DFT results

compound	symmetry	case	theory	remark	result	observed
ScAlN2	Pmc21	+0.75% uniaxial strain along [010]	HSE	-	calculated Eg 2.8 eV	-
B2 IrAl	Pm-3m	-	WC	-	near-Fermi-level density of states (DOS, window half-width ≈ 0.2 eV) 0.274 states/eV per atom; Fermi velocity averaged over the Fermi surface 3.653 10⁵ m/s	-
hafnium tantalum tungsten silicide HfTaW2Si2	Fmm2	-	r²SCAN	-	V/N 16 Å^3/atom	-
hafnium vanadium carbide Hf3VC4	Pmmm	-	PET-OMat-S (machine-learned potential)	without LO-TO splitting	highest optical phonon frequency at Γ 712 cm-1	-
cadmium zinc telluride CdZn3Te4	P-4m2	-	r2SCAN+D4	without LO-TO splitting	highest optical phonon frequency at Γ 194 cm-1	-
h-MgO	-	(11-20) plane strained biaxially by -1.5%	TPSSh	-	V/N 11 Å^3/atom	unstrained MgO (Fm-3m): volume 9.33 Å³/atom (diffraction)
cadmium zinc oxide CdZn4O5	R3m	(0001) plane strained biaxially by +1%	DD-r2SCANH	-	calculated direct gap Eg,dir 2.244 eV	-
Pd-Pt-Sn compound PdPtSn4	P4/mmm	-	HSE	-	formation energy from the elements -0.5 eV per atom	-
Pb5Se4Te	R-3m	-	optB88-vdW	doubtful	me* 0.13 m_e	-
YScB4	Immm	-	GGA-PBEsol	-	formation energy from the elements -0.7 eV per atom	-
potassium rubidium silver oxide KRbAg2O4	Amm2	-	GGA-PBEsol	-	V/N 20 Å^3/atom	-
Sc-Ru-Ni compound Sc3Ru2Ni	P4/mmm	-	SevenNet-0 (machine-learned potential)	-	V/N 16 Å^3/atom	-